* Na₃AgF₃Br (Pm3̄m): r²SCAN formation enthalpy -2.03 eV/atom
* TiMo₃ (Immm): RPA@r2SCAN formation enthalpy -0.10 eV/atom
* SrMoF₆ (P312): BEEF-vdW formation enthalpy -3.14 eV/atom
* BaSrCl4 (P4/nmm), 2 + 2 superlattice: GGA-PBEsol formation enthalpy -2.59 eV/atom
* RbTaSBr₄ (C2): DFT-LDA formation enthalpy -1.42 eV/atom
* K₂MgGeO₄ (I4̄): vdW-DF-C09 formation enthalpy -2.17 eV/atom
* NaMgAsO₄ (I4̄): DFT-LDA (remark: doubtful: it includes the strain energy of another functional's geometry) formation enthalpy -2.10 eV/atom
* Lu₃Si₂N₃O₄ (I4̄m2): MACE-MPA-0 (machine-learned potential) formation enthalpy -2.34 eV/atom
* AlB₃Sb₂As₂ (Cm): r2SCAN+SOC (remark: doubtful: it includes the strain energy of another functional's geometry) formation enthalpy 0.22 eV/atom
* NbZrTa2N4 (Pmm2): HSE (remark: doubtful: it includes the strain energy of another functional's geometry) formation enthalpy -1.35 eV/atom
* ZrWN₂ (P6̄): SCAN+rVV10 (remark: doubtful: it includes the strain energy of another functional's geometry) formation enthalpy -1.18 eV/atom
* Nb₂Ti₃Ir (R3̄m): r²SCAN formation enthalpy -0.38 eV/atom
* CdGa₂Se₃Te (P1): PET-OMat-S (machine-learned potential) formation enthalpy -0.55 eV/atom
* PtNiAl₂ (P4/mmm): RPA@r2SCAN formation enthalpy -0.78 eV/atom
* ordered Ga₀.₇₅Al₀.₂₅P₀.₅Sb₀.₅ (P3m1): HSE formation enthalpy -0.30 eV/atom
* Sc₃GeSe₂ (Immm): TM formation enthalpy -1.48 eV/atom
* Hg₃SSe₂ (P31m): GGA-PBEsol formation enthalpy -0.20 eV/atom
* Y₃Sc₃AuSi₂ (P6̄2m): vdW-DF3-opt2 formation enthalpy -0.64 eV/atom
* GaTaO4 (C2/m): GGA-PBEsol formation enthalpy -2.50 eV/atom
* ordered CdS₀.₅Se₀.₅ (I4̄2d): N12 formation enthalpy -0.54 eV/atom
* LuInC₃N₆ (R3): GGA-PBEsol formation enthalpy -0.34 eV/atom
* CsIrTe2 (P63/mmc): RPA@r2SCAN formation enthalpy -0.62 eV/atom
* B33 HfPt (Cmcm): PET-OMat-S (machine-learned potential) formation enthalpy -1.15 eV/atom [measured: formation enthalpy -226 kJ/mol (experimental value quoted from Gachon et al.)]
* InSeO₃F (P2₁/m): r2SCAN+rVV10 formation enthalpy -1.59 eV/atom